Computed values

According to r²SCAN, Y12Pd6Sn in Im-3 (remark: metallic, and in good metals electrons carry most of the heat) has a Pugh ratio (K/G) of 2.62, a P-wave velocity VP of 3.97 km/s, a transverse elastic wave velocity vt of 1.99 km/s, a vm of 2.24 km/s, a Debye temperature TD of 224 K and a minimum lattice thermal conductivity of 0.50 W/m-K.
According to r²SCAN+rVV10, C4H12AlN in P21/c has a Pugh ratio (K/G) of 2.00, a P-wave velocity VP of 3.65 km/s, a transverse elastic wave velocity vt of 2.00 km/s, a vm of 2.23 km/s, a Debye temperature TD of 322 K and a minimum lattice thermal conductivity of 1.0 W/m-K.
According to r²SCAN, Sc8SnSb5 in No. 82 (remark: metallic, and in good metals electrons carry most of the heat) has a Pugh ratio (K/G) of 1.97, a P-wave velocity VP of 4.84 km/s, a transverse elastic wave velocity vt of 2.66 km/s, a vm of 2.97 km/s, a Debye temperature TD of 308 K and a minimum lattice thermal conductivity of 0.69 W/m-K.
At the r²SCAN+rVV10 level, ordered BaTe0.5S0.5 in No. 166 shows a Pugh ratio (K/G) of 1.75, a P-wave velocity VP of 3.76 km/s, a transverse elastic wave velocity vt of 2.14 km/s, a vm of 2.38 km/s, a Debye temperature TD of 211 K and a minimum lattice thermal conductivity of 0.40 W/m-K.
According to r²SCAN, DyOsB4 in No. 55 (remark: metallic, and in good metals electrons carry most of the heat) has a Pugh ratio (K/G) of 1.26, a P-wave velocity VP of 6.88 km/s, a transverse elastic wave velocity vt of 4.27 km/s, a vm of 4.70 km/s, a Debye temperature TD of 646 K and a minimum lattice thermal conductivity of 1.8 W/m-K.
At the r²SCAN level, BaSr2Y2Cu2PtO10 in Cm shows a Pugh ratio (K/G) of 2.24, a P-wave velocity VP of 5.30 km/s, a transverse elastic wave velocity vt of 2.80 km/s, a vm of 3.13 km/s, a Debye temperature TD of 389 K and a minimum lattice thermal conductivity of 1.1 W/m-K.
At the r²SCAN level, CuZn2 in No. 63 (remark: metallic, and in good metals electrons carry most of the heat) shows a Pugh ratio (K/G) of 2.39, a P-wave velocity VP of 4.76 km/s, a transverse elastic wave velocity vt of 2.47 km/s, a vm of 2.76 km/s, a Debye temperature TD of 350 K and a minimum lattice thermal conductivity of 0.98 W/m-K.
According to r²SCAN, Sr3Pt4Zn7 in No. 12 (remark: metallic, and in good metals electrons carry most of the heat) has a Pugh ratio (K/G) of 2.90, a P-wave velocity VP of 3.37 km/s, a transverse elastic wave velocity vt of 1.64 km/s, a vm of 1.84 km/s, a Debye temperature TD of 203 K and a minimum lattice thermal conductivity of 0.51 W/m-K.
At the r²SCAN level, ScAlSi2 in No. 119 (remark: metallic, and in good metals electrons carry most of the heat) shows a Pugh ratio (K/G) of 1.80, a P-wave velocity VP of 7.20 km/s, a transverse elastic wave velocity vt of 4.07 km/s, a vm of 4.52 km/s, a Debye temperature TD of 538 K and a minimum lattice thermal conductivity of 1.4 W/m-K.
At the r²SCAN level, ScHfPd2 in P4/mmm (remark: metallic, and in good metals electrons carry most of the heat) shows a Pugh ratio (K/G) of 4.01, a P-wave velocity VP of 4.33 km/s, a transverse elastic wave velocity vt of 1.87 km/s, a vm of 2.11 km/s, a Debye temperature TD of 240 K and a minimum lattice thermal conductivity of 0.65 W/m-K.
At the r²SCAN level, Zn4MnSe4S in No. 44 shows a Pugh ratio (K/G) of 2.39, a P-wave velocity VP of 4.53 km/s, a transverse elastic wave velocity vt of 2.35 km/s, a vm of 2.63 km/s, a Debye temperature TD of 277 K and a minimum lattice thermal conductivity of 0.64 W/m-K.
According to r²SCAN, Sc4PtZn2Ga in No. 166 (remark: metallic, and in good metals electrons carry most of the heat) has a Pugh ratio (K/G) of 1.91, a P-wave velocity VP of 5.04 km/s, a transverse elastic wave velocity vt of 2.80 km/s, a vm of 3.12 km/s, a Debye temperature TD of 353 K and a minimum lattice thermal conductivity of 0.86 W/m-K.
At the r²SCAN level, K2BiWO4(PO4) in No. 73 shows a Pugh ratio (K/G) of 2.76, a P-wave velocity VP of 4.06 km/s, a transverse elastic wave velocity vt of 2.01 km/s, a vm of 2.25 km/s, a Debye temperature TD of 262 K and a minimum lattice thermal conductivity of 0.69 W/m-K.
According to r²SCAN, monoclinic SiP2O7 has a Pugh ratio (K/G) of 1.10, a P-wave velocity VP of 7.92 km/s, a transverse elastic wave velocity vt of 5.08 km/s, a vm of 5.58 km/s, a Debye temperature TD of 745 K and a minimum lattice thermal conductivity of 2.0 W/m-K.
At the r²SCAN level, TiPtZn2 in No. 216 (remark: metallic, and in good metals electrons carry most of the heat) shows a Pugh ratio (K/G) of 4.87, a P-wave velocity VP of 4.40 km/s, a transverse elastic wave velocity vt of 1.77 km/s, a vm of 2.00 km/s, a Debye temperature TD of 244 K and a minimum lattice thermal conductivity of 0.74 W/m-K.
According to r²SCAN, Al in No. 213 (remark: metallic, and in good metals electrons carry most of the heat) has a Pugh ratio (K/G) of 3.94, a P-wave velocity VP of 6.30 km/s, a transverse elastic wave velocity vt of 2.74 km/s, a vm of 3.10 km/s, a Debye temperature TD of 363 K and a minimum lattice thermal conductivity of 1.0 W/m-K. When Al (Fm-3m) is measured, the longitudinal speed of sound is 6.42 km/s (approximate), the transverse speed of sound is 3.1 km/s (torsion wave in bar), the mean speed of sound is 3.42 km/s (Debye average of CRC Handbook measured speeds) and the Debye temperature is 385 K (calorimetric).